Calculations on orthorhombic TaCrGa [No. 74] with r²SCAN yield an average Bader volume of Ta of 17.1 Å³, an average Bader volume of Cr of 12.5 Å³ and an average Bader volume of Ga of 14.9 Å³.

Calculations on orthorhombic Hf2NbCo2 [No. 71] with r²SCAN yield a calculated bandgap of 0.00 eV.

With r2SCAN+rVV10, we obtain for monoclinic UBr3Cl [No. 12] a net magnetization of 0.40 μ_B/atom.

Calculations on triclinic Rb2ZnCo3F12 [No. 2] with r2SCAN+U yield an electron occupation of the 2p subshell per fluorine atom of 5.7 and an occupied F 2p band center relative to the valence band maximum of -4.10 eV.

Calculations on monoclinic PtUSe4 [No. 10] with r2SCAN+rVV10 yield a net magnetization of 0.00 μ_B/atom.

Calculations on orthorhombic La3Ir3Zn2 [No. 63] with r²SCAN yield a Fermi-level density of states g(E_F) in the presence of SOC of 0.56 per eV per atom and a spin-orbit-corrected cohesive energy E_coh of 4.83 eV per atom.

With r²SCAN, we obtain for sillenite-type Bi12GeO20 a bulk modulus K of 62 GPa. In experiments on it, the bulk modulus is 63 GPa (powder, synchrotron X-ray diffraction under pressure).

With r2SCAN+rVV10, we obtain for orthorhombic KGaSb [No. 59] a ΔH_f of -0.41 eV per atom.

With GW (G0W0 from r2SCAN), we obtain for tetragonal Ga2GeS [No. 122] a calculated bandgap of 1.62 eV.

Calculations on cubic PbLa3I3 [No. 214] with r2SCAN+rVV10 yield an imaginary part of the interband dielectric function at 3 eV of 5.7 and an imaginary part of the interband dielectric function at 5 eV of 3.8.

Calculations on tetragonal YNbSi [No. 129] with r²SCAN yield a reflectivity (450 nm) of 55 %, a reflectivity (550 nm) of 50 %, a reflectivity (633 nm) of 48 % and a reflectivity (650 nm) of 49 %.

Calculations on rhombohedral Na3Cr3TaSe8 [No. 166] with r²SCAN yield a Fermi-level DOS projected onto Cr 3d orbitals (per eV per Cr atom) of 0.20, a Fermi-level DOS projected onto Ta 5d orbitals (per eV per Ta atom) of 1.22 and a Fermi-level DOS projected onto Se 4p orbitals (per eV per Se atom) of 0.061.

With r²SCAN, we obtain for Cu3Sn [Cmcm] a shear elastic modulus of 46.3 GPa, a Young's modulus E of 124 GPa, a Poisson's ratio (μ) of 0.33, a density of 9.15 g/cm³, an incompressibility K of 124 GPa and a universal elastic anisotropy index of 0.29. When it is measured, the shear modulus is 46.7 GPa (by the pulse-echo method), the Young's modulus is 123.2 GPa (by the pulse-echo method), the Poisson's ratio is 0.32 (by the pulse-echo method) and the bulk modulus is 113.8 GPa (by the pulse-echo method). When Cu3Sn (orthorhombic Cu3Ti type, Pmmn) is measured, the density is 8.9 g/cm³.

With r2SCAN+U+rVV10, we obtain for triclinic KCrSn2Cl8 [No. 2] a shortest Cr–Cl distance of 2.34 Å, a shortest Sn–Cl distance of 2.61 Å and a shortest K–Cl distance of 3.06 Å.

Calculations on monoclinic Cs2Y2ZrSe6 [No. 12] with r2SCAN+rVV10 yield a V/N of 33.0 Å³/atom.

Calculations on tetragonal ScFe2RuC [No. 123] with r²SCAN yield a net magnetization of 0.00 μ_B/atom.

Calculations on TlFeTeO6 [P-31c] with r2SCAN+U yield an absolute value of the spin moment μ_S at the Fe site (SOC included) of 4.00 Bohr magnetons.

With r2SCAN+U, we obtain for trigonal Tl3ZnMn2F9 [No. 164] a ΔH_f of -2.51 eV per atom.

With HSE06, we obtain for orthorhombic Cs2ZrAg2Po4 [No. 21] a calculated bandgap of 1.68 eV.

With r2SCAN+rVV10, we obtain for orthorhombic Hg·NH3 [No. 39] an imaginary part of the interband dielectric function at 0.5 eV of 0.04, an imaginary part of the interband dielectric function at 0.75 eV of 1.0, an imaginary part of the interband dielectric function at 1 eV of 5.7, an imaginary part of the interband dielectric function at 1.25 eV of 3.6, an imaginary part of the interband dielectric function at 1.5 eV of 2.5 and an imaginary part of the interband dielectric function at 2 eV of 5.5.

Calculations on tetragonal Ti3MoCo2 [No. 123] with r²SCAN yield a mean atoms-in-molecules (AIM) charge on Ti of 1.23 e, a mean atoms-in-molecules (AIM) charge on Mo of -1.16 e and a mean atoms-in-molecules (AIM) charge on Co of -1.27 e.

Calculations on orthorhombic Sc7Ag2Te2 [No. 44] with r²SCAN yield a N(E_F) of 0.76 per eV per atom.

With r²SCAN, we obtain for orthorhombic IrIn2 [No. 70] a Fermi-level density of states g(E_F) in the presence of SOC of 0.51 per eV per atom.

With r²SCAN, we obtain for tetragonal Sr2Cu3AgGe4 [No. 115] a ΔH_f of -0.33 eV per atom.

With r2SCAN+rVV10, we obtain for EuY2Se4 [Pnma] a pressure coefficient of the band gap dE_g/dP of -31.4 meV/GPa, a calculated hydrostatic deformation potential of the gap (dE_g/dlnV) of 1.69 eV, a calculated slope of the minimum direct gap vs. ln(V/V_0) of 1.69 eV, a volume scaling exponent of the magnetic moment of 0.03 and an incompressibility K of 53.9 GPa.

With r²SCAN, we obtain for HfAl4C4 [P-3m1] a bulk modulus K of 188 GPa.

With r²SCAN, we obtain for triclinic MgAg6Ga [No. 2] a reflectivity (450 nm) of 75 %, a reflectivity (550 nm) of 81 %, a reflectivity (633 nm) of 85 % and a reflectivity (650 nm) of 85 %.

Calculations on orthorhombic YZnAl4 [No. 63] with r²SCAN yield an electron occupation of the 4d subshell per yttrium atom of 2.4, a centre of gravity of the occupied Y 4d states with respect to the Fermi energy of -2.53 eV, an electron occupation of the 3d subshell per zinc atom of 9.9, a centre of gravity of the occupied Zn 3d states with respect to the Fermi energy of -8.46 eV, an electron occupation of the 3p subshell per aluminum atom of 2.3 and a centre of gravity of the occupied Al 3p states with respect to the Fermi energy of -3.86 eV.

With r²SCAN, we obtain for rhombohedral Cs2BaV2O7 [No. 166] a calculated smallest direct band-gap energy E_g,dir of 3.97 eV.

Calculations on Mg2Ni2In [C2/c] with r²SCAN yield a bare intraband plasma frequency ħω_p of 3.83 eV, a smallest principal Drude plasma energy ħω_p of 3.05 eV, a lowest plasmon energy of 12.58 eV, a localised surface plasmon Q factor (−ε_1/ε_2) for 633 nm light of 0.30, a solar energy absorption of an opaque layer of 36 % and a visible light transmittance of a 10 nm film of 25 %.

With r²SCAN, we obtain for tetragonal Ni2PtCu [No. 139] a ΔH_f of -0.07 eV per atom.

With r2SCAN+U, we obtain for orthorhombic CoTeO3 (cobalt(II) tellurite) [No. 62] a m_h* along a of 1.4 m₀, a hole effective mass along the b axis of 3.0 m₀ and a hole effective mass along the c axis of 3.9 m₀.